{"compound": "Co₃Ni", "space_group": "P4/mmm", "method": "MACE-MPA-0 (machine-learned potential)", "GH [GPa]": 109.0, "Young's modulus (Voigt–Reuss–Hill average) [GPa]": 279.2, "C11 [GPa]": 382.7, "C12 [GPa]": 88.86, "C13 [GPa]": 161.7, "C33 [GPa]": 324.0}
{"compound": "(101̄0)-oriented ZnO surface", "system": "11.4 Å thick film", "method": "PBEsol+D3", "E_vac − E_VBM [eV]": 5.89, "expt.": "ionisation energy 7.82 eV ((10-10) face)"}
{"compound": "InGa3AsPSb2", "space_group": "Cm", "system": "(010) surface, 4.2 Å film", "method": "DFT (LDA)", "E_vac − E_VBM [eV]": 5.13}
{"compound": "(112̄0)-oriented ZrBeSi surface", "space_group": "P6₃/mmc", "system": "9.3 Å thick film", "method": "DFT-PBEsol", "specific surface energy [J m-2]": 2.55}
{"compound": "(112̄0)-oriented SrCuSb surface", "space_group": "P6₃/mmc", "system": "8.9 Å thick film", "method": "DFT (r2SCAN)", "E_vac − E_VBM [eV]": 3.75}
{"compound": "ordered Sn₀.₁₂₅Si₀.₃₇₅Ge₀.₅", "space_group": "Pmm2", "system": "neutral V_Si defect (site 2 of 2), supercell of 32 atoms", "method": "optB88-vdW", "theoretical energy gap between occupied and unoccupied states [eV]": 0.000}
{"compound": "MoGeSi", "space_group": "I4mm", "system": "Re_Mo defect, 1 out of 9", "method": "DFT-PBEsol", "lattice constant a [Å]": 3.242, "unit-cell parameter c [Å]": 8.014, "average nearest-neighbor distance at the 10-coordinate dopant site [Å]": 2.656, "change in average atomic volume [%]": -0.188}
{"compound": "ordered Ge₁.₅Si₁.₅N₄", "space_group": "Pm", "system": "Al_Ge defect (site 2 of 3), 1 out of 6", "method": "DFT-PBEsol", "substitution energy [eV]": -1.01}